Simulation summary

| Formula | Symmetry | Functional | Volume [Å³/atom] | measured |
|---|---|---|---|---|
| Ra$_{6}$PuO$_{8}$ | Fm$\bar{3}$m | r2SCAN+U | 23 | - |
| CaZnPF | P4/nmm | r2SCAN | 16 | - |
| Rb2RhS2 | Immm | r2SCAN+rVV10 | 26 | - |
| Li$_{2}$MoOF$_{5}$ | Cm | r2SCAN+U | 11 | - |
| C10H5BrF6O3S | P-1 | r2SCAN+rVV10 | 12 | - |
| LaPaPt$_{2}$Ge$_{2}$ | P$\bar{3}$m1 | r2SCAN | 22 | - |
| alpha-Se$_{2}$Br$_{2}$ | - | r2SCAN+rVV10 | 30 | volume 31.48 Å³/atom (diffraction) |
| KAcTe$_{2}$ | R$\bar{3}$m | r2SCAN+rVV10 | 41 | - |
| Ca$_{2}$Rh$_{3}$ZnGe$_{4}$ | P$\bar{4}$m2 | r2SCAN | 18 | - |
| CuPdF$_{5}$ | P1 | r2SCAN+U+rVV10 | 12 | - |
| Rb$_{3}$GeF$_{7}$ | P4/mbm | r2SCAN | 17 | - |
| SrAl$_{2}$(SeO$_{3}$)$_{4}$ | P$\bar{1}$ | r2SCAN | 13 | - |